{"formula": "SrBi2Nb2O9", "sg": "Cmc2_1, #36", "xc": "vdW-DF2", "energy of formation [eV per atom]": -2.60}
{"formula": "Cu3Mg(OH)6Cl2", "sg": "P-3m1", "xc": "DFT (r2SCAN)", "cohesive energy [eV per atom]": 3.80}
{"formula": "trigonal Te", "sg": "P3_121, #152", "xc": "DFT-PBE", "lattice constant a [Å]": 4.510, "lattice constant c [Å]": 5.958, "measured": "a = 4.45, c = 5.88 Å (A8)"}
{"formula": "hcp Sc", "xc": "rVV10", "elastic constant C33 [GPa]": 105, "elastic constant C44 [GPa]": 30.7, "elastic constant C66 [GPa]": 32.2, "measured": "C33 106.9 GPa (hcp, single crystal, 298 K), C44 27.7 GPa (295 K, measured values compiled by Hearmon), C66 26.8 GPa (hcp, single crystal, 298 K)"}
{"formula": "KB6", "sg": "Pm-3m, #221", "xc": "LAK", "volume [Å³ per atom]": 10.8}
{"formula": "ScRh3", "sg": "Pm-3m", "xc": "DFT (r2SCAN)", "lattice constant a [Å]": 3.896, "measured": "a = 3.909 Å (diffraction)"}
{"formula": "SrGa2S4", "sg": "Fddd", "case": "on the r2SCAN structure", "xc": "r2SCAN with independent particles and HSE06's gap, at 589 nm", "refractive index": 2.28, "birefringence": 0.148}
{"formula": "C15 ZrMo2", "xc": "hybrid DFT (HSE06)", "energy of formation [eV per atom]": -0.12, "measured": "formation enthalpy -17.4 kJ/mol (powder, high-temperature direct synthesis calorimetry)"}
{"formula": "ordered chalcopyrite ZnSnP2", "xc": "HSEsol", "remark": "without LO-TO splitting", "top optical phonon [cm⁻¹]": 369}
{"formula": "CaB3O3(OH)5·4H2O", "sg": "P21/c", "xc": "r2SCANh", "lattice constant a [Å]": 8.314, "lattice constant b [Å]": 12.028, "lattice constant c [Å]": 10.556, "cell angle β [degrees]": 114.05}
{"formula": "FeAl2O4", "sg": "Fd-3m, #227", "xc": "revPBE", "volume [Å³ per atom]": 10.1, "measured": "volume 9.69 Å³/atom (diffraction)"}
{"formula": "tetragonal Mn2Sb", "sg": "P4/nmm", "xc": "PBE+U", "volume [Å³ per atom]": 22.1, "measured": "volume 18.17 Å³/atom (diffraction)"}
{"formula": "CoP3", "sg": "Im-3, #204", "xc": "DFT-PBEsol", "bulk modulus [GPa]": 167, "measured": "bulk modulus 152 GPa (skutterudite)"}
{"formula": "chalcopyrite ZnSnAs2", "sg": "I-42d", "xc": "optB86b-vdW", "isotropic shear modulus [GPa]": 30.9, "isotropic Young's modulus [GPa]": 78.5, "isotropic Poisson's ratio": 0.271, "elastic constant C11 [GPa]": 83.4, "elastic constant C12 [GPa]": 44.0, "elastic constant C13 [GPa]": 43.5, "measured": "Young's modulus 97.7 GPa"}
{"formula": "NaCl-type BaS", "xc": "HSEsol", "elastic constant C33 [GPa]": 106, "elastic constant C44 [GPa]": 19.5, "elastic constant C66 [GPa]": 19.5}
{"formula": "CoP2", "sg": "P2_1/c, #14", "xc": "DFT-PBEsol", "energy of formation [eV per atom]": -0.67}